Simulation summary

ordered LiTa<sub>0.5</sub>Nb<sub>0.5</sub>O<sub>3</sub> [R-3] (+2% [1-100] uniaxial strain) was studied in PW91, where its volume equals 11.0 Å³/atom.
LaLuO3 [Pnma] was studied in DFT (PBEsol), where its volume equals 14.4 Å³/atom.
Pt<sub>2</sub>PdTiSi<sub>4</sub> [Pm] was studied in DFT (PBE), where its volume equals 15.4 Å³/atom.
Within DFT (PBEsol), InGa<sub>3</sub>Al<sub>2</sub>N<sub>6</sub> [P3m1] is found to have a volume of 11.7 Å³/atom.
Ti<sub>7</sub>IrSi<sub>8</sub> [Pm] was studied in MACE-MPA-0 (machine-learned potential), where its volume equals 14.5 Å³/atom.
Within GFN1-xTB (tight binding), ordered Sn<sub>0.25</sub>Si<sub>0.75</sub>C [P-43m] (-1% (111) biaxial strain) is found to have a volume of 11.5 Å³/atom.
La2PbS4 [I-42d] (-3% uniaxial strain along [110]) was studied in DFT (PBE), where its volume equals 24.3 Å³/atom.
tetragonal perovskite SrTaNO<sub>2</sub> (+2.4% (001) biaxial strain) was studied in PET-MAD-S 1.6 (machine-learned potential), where its volume equals 13.5 Å³/atom.
Within DFT (PBE), titanium nitride (TiN) (at p = 3 GPa) is found to have a volume of 9.5 Å³/atom. In the lab, TiN (Fm-3m) at ambient pressure shows a volume of 9.49 Å³/atom (diffraction).
Y<sub>4</sub>InN<sub>5</sub> [R-3m] was studied in r2SCAN meta-GGA, where its volume equals 14.2 Å³/atom.
Sn2Pb3Si3 [Pm] (-0.8% biaxial strain in the (001) plane) was studied in DFT (PBE), where its volume equals 31.6 Å³/atom.
ScInAl2N4 [I-4] (-2.4% uniaxial strain along [001]) was studied in r2SCAN meta-GGA, where its volume equals 12.4 Å³/atom.
Within r2SCAN meta-GGA, SrHg [Pm-3m] is found to have a volume of 31.4 Å³/atom. In experiments on SrHg (Pm-3m), the volume is 30.16 Å³/atom (diffraction).
TaVO<sub>5</sub> [I4mm] (at p = 2 GPa) was studied in rev-vdW-DF2, where its volume equals 16.8 Å³/atom. Measurements on TaVO5 (Pnma) at ambient pressure find a volume of 16.19 Å³/atom (diffraction).
ordered Sn<sub>0.5</sub>Ge<sub>0.5</sub>C [Cm] (-0.5% (001) biaxial strain) was studied in DFT (PBEsol), where its volume equals 13.7 Å³/atom.
magnesium fluoride (MgF<sub>2</sub>) [Pa-3] (at p = 20 GPa) was studied in r2SCAN meta-GGA, where its volume equals 8.8 Å³/atom. As measured, MgF2 (P42/mnm) at ambient pressure has a volume of 10.73 Å³/atom (diffraction).
Within PET-OMat-S+D3(BJ) (machine-learned potential), InGa4As5 [Imm2] (+1% biaxial strain in the (001) plane) is found to have a volume of 24.2 Å³/atom.
Eu2Fe15Ga2C3 [R-3m] was studied in PBE+U, where its volume equals 12.7 Å³/atom.
B2 ScRu [Pm-3m] (-3.6% uniaxial strain along [001]) was studied in DFT (PBEsol), where its volume equals 15.7 Å³/atom. When unstrained ScRu (Pm-3m) is measured, the volume is 16.43 Å³/atom (diffraction).
Within SevenNet-0 (machine-learned potential), IrPt<sub>3</sub>Ni<sub>4</sub>Si<sub>8</sub> [Pm] (+1.6% [100] uniaxial strain) is found to have a volume of 13.8 Å³/atom.
Hf<sub>2</sub>PtGa [Pmmm] was studied in DFT (PBEsol), where its volume equals 17.5 Å³/atom.
Within PW91, ordered CuIn<sub>0.5</sub>Al<sub>0.5</sub>O<sub>2</sub> [P2/m] is found to have a volume of 12.2 Å³/atom.
germanium monosulfide (GeS) [Fm-3m] was studied in rVV10, where its volume equals 20.9 Å³/atom. As measured, GeS (Pnma) has a volume of 20.54 Å³/atom (diffraction).
elpasolite Rb<sub>2</sub>KVF<sub>6</sub> was studied in DFT (PBEsol), where its volume equals 17.3 Å³/atom. Experiment gives it a volume of 17.36 Å³/atom (diffraction).